Computed values

OFR2 gives Ta2Si (space group I4/mcm, #140) (+2.4% axial strain in the [100] direction) a density of states within about 0.2 eV of the Fermi level of 0.540 states/eV per atom, an energy relative to the unstrained cell of 6.483 meV/atom and a uniaxial stress, positive in tension of 5.649 GPa.
r2SCAN gives Ga5P4As (space group I-4m2, #119) a density of 4.387 g/cm³, a mean distance to the nearest neighbour of 2.373 Å, a lattice constant a of 3.885 Å, a lattice constant c of 27.45 Å and a mean distance from the Ga site to its 4 nearest neighbours of 2.379 Å.
MACE-MPA-0 (machine-learned potential) gives YCuO3 (space group R-3c, #167) a volume of 11 Å³/atom.
r2SCAN gives LuIrSi3 (space group I4mm, #107) an energy of formation of -0.7 eV/atom.
r2SCAN+rVV10 predicts that SnSi2P3 (space group P1, #1) has a hole mass (harmonic mean over directions) of 0.367 m_e and an energy of mixing from SiP and SnP in the R3m structure of 21.32 meV/atom.
PBEsol gives In6AlAs6Sb (space group R3m) (at 2 GPa) a volume of 27 Å³/atom.
PBEsol predicts that BaCaF2Br2 (space group P4mm) has an elastic constant C13 of 33.97 GPa, an elastic constant C33 of 46.95 GPa, an elastic constant C44 of 21.09 GPa, a Poisson's ratio (Hill average) of 0.299, a longitudinal speed of sound in a polycrystal of 3.796 km/s and a transverse speed of sound in a polycrystal of 2.034 km/s.
PBEsol gives WRuCoNi (space group Pmmm, #47) (biaxial ε∥ = +1%, (001) plane) a volume of 12 Å³/atom.
HSE06+BSE predicts that RbCdYBr5Cl (space group P1) (-1% uniaxial strain along [001]) has a binding energy of the lowest direct exciton of 0.971 eV, an energy of the lowest bright exciton of 3.676 eV and a refractive index at 589 nm with excitons of 1.952.
HSE06 predicts that Ba2SrZn3O6 (space group C2) has a shear modulus (Hill average) of 36.59 GPa, a Young's modulus (Hill average) of 97.06 GPa, a highest zone-centre vibration of the computed cell of 638.2 cm⁻¹, an energy of mixing from BaZnO2 and SrZnO2 in the P3121 structure of 2.399 meV/atom, a Poisson's ratio (Hill average) of 0.326 and a longitudinal speed of sound in a polycrystal of 5.048 km/s.
r2SCAN gives YSc3O8 (space group Cm, #8) (+1.6% biaxial strain in (010), no Poisson relaxation) a computed smallest direct gap of 3.957 eV.
PBEsol gives Nb2Pd (space group P4/nmm, #129) (under 2 GPa) (remark: without LO-TO splitting) a top optical phonon of 248 cm-1.
PET-MAD-S 1.6 (machine-learned potential) gives BaCaF4 (space group Cmc2_1, #36) (remark: without LO-TO splitting) a top optical phonon of 440 cm-1.
MACE-MPA-0 (machine-learned potential) predicts that CaCdSn (space group P6_3mc, #186) has a volume of 27 Å³/atom.
PET-MAD-S 1.6 (machine-learned potential) predicts that LiYRhP (space group F-43m) has a bulk modulus of 123 GPa.
PBEsol predicts that Pb3Ge11 (space group R3m, #160) (fixed Sn3Ge11 cell) has a computed band gap of 0.0 eV.
rSCAN predicts that ZrCuSn (space group P-6m2) has an energy of formation of -0.4 eV/atom.
PBEsol gives TlGaCl3F3 (space group P1, #1) (remark: doubtful) a static permittivity of 14.
GW (G0W0@HSE06) predicts that InAlP2 (space group P-4m2, #115) (biaxial ε∥ = +3%, (100) plane) has a computed smallest direct gap of 2.066 eV. When In0.5Al0.5P (zincblende random alloy, F-43m) is measured, the smallest direct gap is 2.6 eV (film, low-temperature optical absorption).
HSE06 predicts that BaBO3 (space group P1, #1) has a volume of 16 Å³/atom.
HSE06 predicts that cubic KTaO3 (+5.4% [001]/[110] shear strain) has a computed smallest direct gap of 3.931 eV. Experimentally, unstrained KTaO3 (Pm-3m) has a smallest direct gap of 4.35 eV (single crystal, spectroscopic ellipsometry).
LDA predicts that LaInO3 (space group P6_3/mmc, #194) (-2% axial strain in the [11-20] direction) has a volume of 15 Å³/atom. Experimentally, unstrained LaInO3 (Pnma) has a volume of 13.97 Å³/atom (295 K, diffraction).
MACE-MPA-0 (machine-learned potential) predicts that MgCu3In2 (space group P-3m1, #164) has a shear modulus (Hill average) of 12.87 GPa, a Young's modulus (Hill average) of 36.53 GPa, an elastic constant C11 of 111.5 GPa, an elastic constant C12 of 68.49 GPa, an elastic constant C13 of 47.56 GPa and an elastic constant C33 of 125.1 GPa.
r2SCAN+D3(BJ) predicts that TaMo3S4Se2Te2 (space group P3m1) has a density of states within about 0.4 eV of the Fermi level of 0.318 states/eV per atom, a shear modulus (Hill average) of 31.85 GPa, a Young's modulus (Hill average) of 79.43 GPa, an elastic constant C11 of 170.9 GPa, an elastic constant C12 of 62.68 GPa and an elastic constant C13 of 10.07 GPa.